DFT results

CdZn₂Se₃ in P3m1 by HSE06+D3(BJ) -> calculated VBM–CBM gap 1.75 eV
zinc blende ZnS in F-43m, +2% biaxial strain in the (001) plane by LDA (remark: without LO-TO splitting) -> highest-frequency Γ mode without LO–TO splitting 286 1/cm; vs lab value: unstrained ZnS (F-43m): highest zone-centre phonon = 277 cm⁻¹ (Raman scattering at room temperature)
4H-GeC, -1% biaxial strain in the (0001) plane by HSE06 -> calculated direct band gap 4.710 eV
Mg2ScNbO6 in P4/mmm by PBE -> formation energy per atom -2.43 eV atom⁻¹
TaSi₂C₃ in P3m1, -0.8% biaxial strain in the (0001) plane by r²SCAN -> DOS near E_F (about ±0.4 eV) 0.194 states/eV per atom, energy relative to the unstrained structure 2.355 meV atom⁻¹, mean in-plane stress σ_∥ (positive = tensile) -3.899 GPa
BaInBO3F2 in P-62c by PBEsol -> bulk modulus 68 GPa
HfSi₅N₈ in R-3m, on the lattice of GeSi5N8 by r²SCAN -> harmonic mean of the directional hole effective masses 0.662 m_e
Ge₅S₄Se₆ in P-3m1 by rev-vdW-DF2 -> density 4.933 g/cm3, average nearest-neighbor distance 2.519 Å, length of lattice vector a 3.543 Å, length of lattice vector c 29.89 Å, average distance from the Ge site to its 6 nearest neighbors 2.525 Å
Cu₃Ga in Pm-3m by PBEsol -> lowest zone-center optical phonon frequency (negative if imaginary) 159.2 1/cm
rutile NiF2 in P42/mnm by PBE -> calculated VBM–CBM gap 1.29 eV; vs lab value: band gap = 9.0 eV
MgZn₃O₄ in Pm by r²SCAN -> E − E(Pc ordering) 0.210 meV atom⁻¹
YInP₂ in P4/mmm by PBEsol (remark: without LO-TO splitting) -> highest-frequency Γ mode without LO–TO splitting 283 1/cm
CaMn₄O₈ in R-3m, +1% biaxial strain in the (0001) plane, other dimensions held by PBE -> DOS near E_F (about ±0.4 eV) 0.367 states/eV per atom, spin polarisation near the Fermi level -97.54 %, maximum site-projected spin moment 2.490 Bohr magnetons
As2O5 in Fdd2, +2.4% biaxial strain in the (100) plane, other dimensions held by LDA -> energy relative to the unstrained structure 3.611 meV atom⁻¹, mean in-plane stress σ_∥ (positive = tensile) 1.597 GPa
vacancy-ordered double perovskite Cs2PdBr6 in Fm-3m by PBEsol -> density 4.787 g/cm3, average nearest-neighbor distance 2.756 Å, length of lattice vector a 10.57 Å, average first-shell bond length around the Br site 2.474 Å; vs lab value: a = 10.64 Å (K2PtCl6 type)
monoclinic ZrO2 in P21/c, at 7.5 GPa by r²SCAN -> mean atomic volume 11.2 Å3/atom; vs lab value: ZrO2 (P21/c) at ambient pressure: volume = 11.73 Å³/atom (298 K, diffraction)